DFT results

| Crystal | Symmetry | System | Theory | Theoretical band gap [eV] | lab value |
|---|---|---|---|---|---|
| monoclinic Sr3O2(SO4) | C2/m | - | DFT-r2SCAN | 2.63 | - |
| SrCaHf2O6 | Pmn21 | - | DFT-HSE06 | 6.06 | - |
| monoclinic Ca2Gd2O5 | C2/m | - | DFT-r2SCAN | 3.55 | - |
| trigonal HfCuAsSe | P3m1 | - | DFT-HSE06 | 0.45 | - |
| cubic manganese disulfide (MnS2) | Pa-3 | - | DFT (LDA) | 0.00 | - |
| Sr2Be3Sc2SiO10 | R3m | - | DFT-HSE06 | 5.55 | - |
| tetragonal lithium metaborate | - | - | DFT-HSE06 | 9.21 | LiBO2 (P21/c): optical gap = 7.56 eV (vacuum-UV transmission cutoff) |
| rock-salt barium selenide | - | nonmagnetic calculation | DFT-r2SCAN | 2.39 | BaSe (NaCl type, Fm-3m): band gap = 3.42 eV (single crystal, 2 K, indirect, X conduction band to Gamma valence band) |
| hexagonal CsVF3 | P6_3/mmc | - | DFT-HSE06 | 3.64 | - |
| ZnSnWSe5 | C2 | - | r2SCAN+rVV10 | 0.61 | - |
| tetragonal Ti2CrAl5 | P4/mmm | - | DFT-r2SCAN | 0.00 | - |
| tetragonal Cu3BeO4 | P4_2/mmc | - | PBE0 | 3.26 | - |
| orthorhombic Cs2ZnPb | Cmcm | start: r²SCAN | GW (G₀W₀@r2SCAN) | 0.86 | - |
| rhombohedral BiSb2Te4 | R-3m | - | vdW-DF3-opt2 | 0.00 | - |
| triclinic Bi2CuInO6 | P-1 | - | HSE06+D3 | 1.01 | - |
| spinel zinc silicate | - | - | DFT-HSE06 | 4.58 | Zn2SiO4 (willemite, R-3): band gap = 5.4 eV |
| monoclinic Ge2N | P2_1/c | - | DFT-r2SCAN | 1.59 | - |
| triclinic RhVOF4 | P-1 | - | r2SCAN+U | 0.23 | - |
| monoclinic ruthenium trioxide (RuO3) | P2_1/c | - | HSE06+D3 | 0.12 | - |
| orthorhombic Ga5Ge2 | Pnma | - | DFT-r2SCAN | 0.42 | - |
| Bi3S5 | C2/m | - | r2SCAN+rVV10 | 0.00 | - |
| orthorhombic CdBeSe2 | Pna2_1 | - | DFT-HSE06 | 2.87 | - |
| tetragonal BaSr7Ti4Tc4O24 | P4/mmm | - | DFT-HSE06 | 2.55 | - |
| LaCu2InO5 | I4/mcm | - | DFT-r2SCAN | 0.47 | - |
| KCaGd2Y3O5Cl6 | Cm | - | DFT-HSE06 | 1.11 | - |
| orthorhombic metaboric acid (HBO2) | P2_12_12_1 | - | DFT-HSE06 | 8.96 | - |
| triclinic La12Cu5Si3BSe12S16 | P1 | - | DFT-HSE06 | 2.47 | - |
| monoclinic Zn3BN3 | P2_1/c | - | DFT-r2SCAN | 1.24 | - |
| monoclinic ZrWO4 | P2/c | - | DFT-r2SCAN | 0.42 | - |
| orthorhombic AcSbS3 | Pna2_1 | - | r2SCAN+rVV10 | 1.50 | - |
| ZnSb2Te4 | Fd-3m | - | HSEsol | 0.00 | - |
| orthorhombic YIn4N5 | Pmn2_1 | - | DFT-r2SCAN | 0.00 | - |